formula & space group & system & measured & functional & result \\
\hline
tetradymite-type Bi$_{2}$Te$_{2}$Se & - & carbon on the selenium site, 1/7 substitution & undoped Bi2Te2Se (kawazulite, rhombohedral tetradymite-type, R-3m): band gap = 0.3 eV (single crystal, 295 K, infrared reflectance with Kramers-Kronig analysis) & TM & computed largest energy gap near the Fermi level 0.415 eV; computed energy of the lowest unoccupied state relative to the highest occupied state 0.000 eV \\
RbIrTe$_{2}$(11-20) surface & R-3m & 4.1 Å thick film & - & r2SCAN & mean nearest-neighbour distance 2.895 Å; slab thickness between the outermost nuclei 2.669 Å; minimum nearest-neighbour distance 2.584 Å \\
Ba$_{6}$PtSb$_{2}$ & P31m & indium on the antimony site, 1/6 substitution & - & r2SCAN & ΔE$_{sub}$ 1.76 eV \\
LaCoIn$_{5}$ & P4/mmm & yttrium on the lanthanum site, 1/4 substitution & - & r2SCAN+rVV10 & ΔE$_{sub}$ 0.14 eV \\
Rb$_{2}$MgHF$_{3}$ & Immm & - & - & HISS+SOC & computed band gap E$_{g}$ 6.58 eV \\
Fe$_{3}$Ni & R-3m & - & - & PBEsol & DOS near E$_{F}$ (about ±0.2 eV) 0.997 states/eV per atom; mean carrier speed at the Fermi energy 3.022 10⁵ m/s; spin polarization P close to the Fermi level -39.48 %; largest atomic spin magnetic moment 2.492 Bohr magnetons \\
Pt$_{2}$AgZn$_{2}$(100) surface & P4/mbm & 11.0 Å thick film & - & PBEsol & surface energy γ 1.70 J/m² \\
Cu$_{3}$AsS$_{4}$ & P-43m & tellurium on the copper site, 1/12 substitution & - & r2SCAN & ΔE$_{sub}$ 2.82 eV \\